Calculated properties

crystal  space group  method  result  measured
SrBPO5  P3121  r²SCAN  refractive indices for light polarised (across c) 1.642; refractive indices for light polarised (along c) 1.661  -
AsPO5  P212121  r²SCAN  refractive indices for light polarised (along a) 1.790; refractive indices for light polarised (along b) 1.733; refractive indices for light polarised (along c) 1.743  -
CaSi6N8  Imm2  r²SCAN  refractive indices for light polarised (along a) 2.051; refractive indices for light polarised (along b) 2.047; refractive indices for light polarised (along c) 2.096  -
CaSn3S4  Pm  r²SCAN  refractive indices for light polarised (at θ = 11° from z and φ = 180° from x) 3.462; refractive indices for light polarised (at θ = 79° from z and φ = 0° from x) 3.686; refractive indices for light polarised (along b) 3.839  -
27R-SiC  -  r²SCAN  refractive indices for light polarised (across c) 2.557; refractive indices for light polarised (along c) 2.603  SiC (carborundum): refractive index 2.65 (single crystal, at 589 nm, in the basal plane); SiC (α): refractive index 2.691 (at 589 nm, along c, mean for alpha-type)
MgHgS2  P-4m2  r²SCAN  refractive indices for light polarised (across c) 2.400; refractive indices for light polarised (along c) 2.323  -
Bi3InS6  Cmc21  r²SCAN  refractive indices for light polarised (along a) 3.383; refractive indices for light polarised (along b) 3.294; refractive indices for light polarised (along c) 3.363  -
Sr2MgSb2  Cmc21  r2SCAN and r2SCAN+rVV10  refractive indices for light polarised (along a) 2.928; refractive indices for light polarised (along b) 2.861; refractive indices for light polarised (along c) 2.875  -
ZnHfN2  I-42d  r²SCAN  refractive indices for light polarised (across c) 2.483; refractive indices for light polarised (along c) 2.543  -
Sr2BiGaS5  Cmc21  r²SCAN  refractive indices for light polarised (along a) 2.620; refractive indices for light polarised (along b) 2.473; refractive indices for light polarised (along c) 2.404  -
2H-Ge0.5Si0.5  -  r²SCAN  refractive indices for light polarised (across c) 3.503; refractive indices for light polarised (along c) 3.643  -
SbP3O9  Cc  r²SCAN  refractive indices for light polarised (along b) 1.619; refractive indices for light polarised (at θ = 1° from z and φ = 0° from x) 1.639; refractive indices for light polarised (along a) 1.681  -
SrCa3Sn4O12  Pm  r²SCAN  refractive indices for light polarised (along b) 1.983; refractive indices for light polarised (at θ = 70° from z and φ = 0° from x) 1.990; refractive indices for light polarised (at θ = 20° from z and φ = 180° from x) 1.993  -
SrSi7P10  P1  r²SCAN  refractive indices for light polarised (at θ = 78° from z and φ = 165° from x) 3.151; refractive indices for light polarised (at θ = 40° from z and φ = 60° from x) 3.158; refractive indices for light polarised (at θ = 53° from z and φ = −95° from x) 3.255  -
CuInSiSe4  I-4  r²SCAN  refractive indices for light polarised (across c) 2.756; refractive indices for light polarised (along c) 2.738  -
CuBeGaSe3  Cm  r²SCAN  refractive indices for light polarised (along b) 2.731; refractive indices for light polarised (at θ = 40° from z and φ = 0° from x) 2.772; refractive indices for light polarised (at θ = 50° from z and φ = 180° from x) 2.809  -
C6H8BKN4  Cmc21  r2SCAN and r2SCAN+rVV10  refractive indices for light polarised (along a) 1.634; refractive indices for light polarised (along b) 1.602; refractive indices for light polarised (along c) 1.575  -
SiTe  Cm  r2SCAN and r2SCAN+rVV10  refractive indices for light polarised (along b) 2.733; refractive indices for light polarised (at θ = 42° from z and φ = 0° from x) 3.321; refractive indices for light polarised (at θ = 48° from z and φ = 180° from x) 3.525  -
Sc3AlO6  Cmc21  r²SCAN  refractive indices for light polarised (along a) 2.056; refractive indices for light polarised (along b) 2.023; refractive indices for light polarised (along c) 2.052  -
Pb2ZrTiO6  I4mm  r²SCAN  refractive indices for light polarised (across c) 2.470; refractive indices for light polarised (along c) 2.419  PbZr0.5Ti0.5O3 (alloy, P4mm): refractive index 2.54 (film, ellipsometry at 633 nm)
ZnInGaO4  R3m  r²SCAN  refractive indices for light polarised (across c) 2.024; refractive indices for light polarised (along c) 2.014  -
chalcopyrite-type NaPN2  -  r²SCAN  refractive indices for light polarised (across c) 1.950; refractive indices for light polarised (along c) 1.935  -
Cu6TaNbS8  P-4m2  r²SCAN  refractive indices for light polarised (across c) 2.442; refractive indices for light polarised (along c) 2.443  -
Ba5P2OS  Cmc21  r2SCAN and r2SCAN+rVV10  refractive indices for light polarised (along a) 2.622; refractive indices for light polarised (along b) 2.542; refractive indices for light polarised (along c) 2.567  -
TiNb2O7  Cm  r²SCAN  refractive indices for light polarised (at θ = 67° from z and φ = 180° from x) 2.253; refractive indices for light polarised (along b) 2.310; refractive indices for light polarised (at θ = 23° from z and φ = 0° from x) 2.343  TiNb2O7 (alloy, C2/m): refractive index 2.37 (at 589 nm, spectroscopic ellipsometry)
SrPtTeO6  P312  r²SCAN  refractive indices for light polarised (across c) 2.137; refractive indices for light polarised (along c) 1.744  -
Pr2Be2GeO7  P-421m  r²SCAN  refractive indices for light polarised (across c) 1.921; refractive indices for light polarised (along c) 1.875  -
YF3  P63cm  r²SCAN  refractive indices for light polarised (across c) 1.634; refractive indices for light polarised (along c) 1.623  YF3 (Pnma): refractive index 1.46 (at 2500 nm)
CsCdPO4  P21  r²SCAN  refractive indices for light polarised (at θ = 42° from z and φ = 0° from x) 1.637; refractive indices for light polarised (at θ = 48° from z and φ = 180° from x) 1.650; refractive indices for light polarised (along b) 1.660  -
KCd(CO3)F  P-6c2  r²SCAN  refractive indices for light polarised (across c) 1.629; refractive indices for light polarised (along c) 1.500  -
Sn3(PO4)F3  R3  r²SCAN  refractive indices for light polarised (across c) 1.838; refractive indices for light polarised (along c) 1.834  -
β-Be(OH)2  -  r²SCAN  refractive indices for light polarised (along a) 1.558; refractive indices for light polarised (along b) 1.549; refractive indices for light polarised (along c) 1.547  refractive index 1.544 (behoite (β), mean or single listed index)